Crystal	Space group	Case	Method	Remark	Result	experiment
PtTiS₄	No. 164	-	r2SCAN+rVV10	-	cell volume per atom 19.3 A^3/atom	-
Co₃Al₄	No. 166	-	r2SCAN meta-GGA	-	density 5.32 g/cm³; E_compound − E_competing phases 100 meV per atom; atomization energy per atom 4.47 eV/atom; electronic density of states at the Fermi level N(E_F) 0.63 per eV per atom	-
SrPbHfGeO6	F-43m	-	r2SCAN meta-GGA	-	shear modulus of elasticity 92 GPa; tensile modulus 237 GPa	-
A15 Zr3Au	Pm-3n	-	LAK	-	cell volume per atom 22.0 A^3/atom	volume = 20.64 Å³/atom (diffraction)
CoGa₂O₄ (cobalt gallate)	No. 74	(211) face	r2SCAN meta-GGA	-	γ_surf 1.52 J/m2	-
Co5Ta2Si2O14	P-1	-	r2SCAN+U+rVV10	-	highest magnetic moment on any atom 2.60 Bohr magnetons; μ_0M 0.00 T; E(lowest non-FM order) − E(FM) -3 meV per magnetic atom	-
Na₂Sr₇O₈	No. 164	-	r2SCAN+rVV10	-	density 4.70 g/cm³; E_compound − E_competing phases 8 meV per atom; atomization energy per atom 5.02 eV/atom	-
CsTlMgSnO₄	No. 4	-	HSE06 hybrid DFT	-	cell volume per atom 19.7 A^3/atom	-
Ga₃Si₄S₃	No. 164	-	HSE06 hybrid DFT	-	theoretical direct band gap 1.34 eV; theoretical E_g (with SOC) 1.21 eV	-
orthorhombic copper monotelluride	-	-	r2SCAN+rVV10	-	shear modulus of elasticity 16 GPa; tensile modulus 41 GPa	-
B2 VRu	No. 221	ISPIN = 1	r2SCAN meta-GGA	-	formation energy from the elements -0.28 eV/atom	-
MgHfZr₄N₆	No. 65	(100) face	r2SCAN meta-GGA	-	γ_surf 1.55 J/m2	-
Ca₂DyNbO₆	No. 7	-	r2SCAN meta-GGA	-	cell volume per atom 13.0 A^3/atom	-
Ba₃SrO₄	No. 221	-	r2SCAN meta-GGA	-	density 5.74 g/cm³; E_compound − E_competing phases 36 meV per atom; atomization energy per atom 5.19 eV/atom	-
Al₂SiO₅	No. 58	-	r2SCAN meta-GGA	-	density 3.15 g/cm³; E_compound − E_competing phases -5 meV per atom; atomization energy per atom 6.46 eV/atom	density = 3.18 g/cm³ (andalusite, printed as specific gravity)
Mg₂RuBr₆	No. 162	-	r2SCAN meta-GGA	-	cell volume per atom 26.9 A^3/atom	-
AlCrO3	R3c	-	HSE06 (on a learned potential's structures, which DFT didn't relax again where its forces were small, with any size correction from that potential's own relaxations, and in HSE06's lattice)	here with no correction for the supercell's size	O vacancy migration barrier along the lowest-energy path (HSE06) 1.28 eV	-
MnTi3O7	P-1	-	r2SCAN meta-GGA	-	shear modulus of elasticity 77 GPa; tensile modulus 202 GPa	-
Pt₇Te₁₃	No. 143	-	r2SCAN+rVV10	-	shear modulus of elasticity 27 GPa; tensile modulus 67 GPa	-
Zr₂Ge₂SbTe	No. 129	-	r2SCAN meta-GGA	-	density 7.16 g/cm³; E_compound − E_competing phases -2 meV per atom; atomization energy per atom 4.77 eV/atom; electronic density of states at the Fermi level N(E_F) 0.22 per eV per atom	-
Sn(SO₄)₂ (tin(IV) sulfate)	No. 14	-	r2SCAN meta-GGA	-	shear modulus of elasticity 33 GPa; tensile modulus 83 GPa	-
RaSr₂(O₂)₃	No. 12	-	HSE06 hybrid DFT	-	theoretical band gap 4.24 eV	-
Ga₄AlN₅	No. 119	-	r2SCAN+rVV10	-	density 5.62 g/cm³; E_compound − E_competing phases 11 meV per atom; atomization energy per atom 4.88 eV/atom	-
Zr7Sn16TcO47F	Cm	-	r2SCAN meta-GGA	-	shear modulus of elasticity 96 GPa; tensile modulus 248 GPa	-